Calculated properties

Compound	Symmetry	measured	Theory	Calculated energy band gap [eV]
tetragonal BeCl2	P-4m2	-	hybrid DFT (HSE06)	6.64
orthorhombic Rb2TiAs2	Ibam	-	r2SCAN+rVV10	0.55
trigonal Ba2TcSi7O18	P312	-	r2SCANh	3.75
rhombohedral Sr3V2O8	R-3m	optical gap 3.75 eV (powder, diffuse reflectance edge)	hybrid DFT (HSE06)	5.40